First-principles data

TiW3 in No. 12, +2% [010] uniaxial strain by DFT-PBEsol → volume 15.7 Å³ per atom
CdSn3S3Te in No. 25 by DFT-PBE → volume 26.5 Å³ per atom
TiTaO4 in No. 119, +3% [100] uniaxial strain by SevenNet-0 (machine-learned potential) → volume 12.6 Å³ per atom
SiSn in R3m by GFN1-xTB (tight binding) → volume 27.1 Å³ per atom
SnGe in Pmna, -0.5% biaxial strain in the (001) plane by DFT-PBEsol → volume 28.3 Å³ per atom
CdAu3 in No. 221 by DFT (LDA) → volume 17.1 Å³ per atom [expt.: CdAu3 (P4/mmm): volume = 17.46 Å³/atom (diffraction)]
ordered In0.5Al0.5As0.5Sb0.5 in No. 25, (100) biaxial strain, ε = -1.5% by DFT-PBE → volume 28.8 Å³ per atom
InGaO3 in No. 148, (0001) biaxial strain, ε = +3.6% by DFT (LDA) → volume 11.4 Å³ per atom [expt.: unstrained InGaO3 (P63/mmc): volume = 11.42 Å³/atom (diffraction)]